First-principles data

Ga5AlFe10 (space group Immm, No. 71) was studied in PET-OMat-S (machine-learned potential), where its compression modulus equals 118 GPa.
Cu2AgRh (space group Pmm2, No. 25) was studied in PET-OMAD-S (machine-learned potential), where its compression modulus equals 168 GPa.
Ni2CoMgB (space group P4/mmm, No. 123) was studied in DFT (r2SCAN), where its compression modulus equals 173 GPa.
Within PET-OMAD-S (machine-learned potential), Ti2RuRh5 (space group I4/mmm) is found to have a compression modulus of 238 GPa.
Within DFT (PBEsol), HfW2N3 (space group P21/m) is found to have a compression modulus of 332 GPa.
CdSiO3 (space group R-3c, No. 167) was studied in DFT (PBEsol), where its compression modulus equals 243 GPa.
Within GFN1-xTB (tight binding), Ga2PAs (space group R-3m, No. 166) is found to have a compression modulus of 53 GPa.
CoAu2Nb (space group P4/mmm, No. 123) was studied in hybrid DFT (HSE06) (remark: doubtful: the cell isn't fully relaxed), where its compression modulus equals 153 GPa.
Within DFT (PBEsol), In2S3 (space group P21/m, No. 11) is found to have a compression modulus of 38 GPa. Measurements on In2S3 (I41/amd) find a bulk modulus of 57 GPa (powder, 300 K, synchrotron X-ray diffraction in a diamond anvil cell).
Within DFT (PBEsol), Li2InGaSe2Te2 (space group C2) is found to have a compression modulus of 32 GPa.
Within DFT (PBEsol), MnGe4Se5 (space group I4) (remark: not the ground state) is found to have a compression modulus of 56 GPa.
Within DFT (r2SCAN), MnAl6Ga2 (space group P-62m) is found to have a compression modulus of 94 GPa.
AuPdSb2 (space group P-3m1, No. 164) was studied in MACE-MPA-0 (machine-learned potential), where its compression modulus equals 85 GPa.
Within rVV10, C6H12N2O4Sn (space group C2/c, No. 15) is found to have a compression modulus of 12 GPa.
C32H26N2O4 (space group P-1, No. 2) was studied in rVV10, where its compression modulus equals 16 GPa.
Within rVV10, C20H12I2N4O4 (space group Cc, No. 9) is found to have a compression modulus of 11 GPa.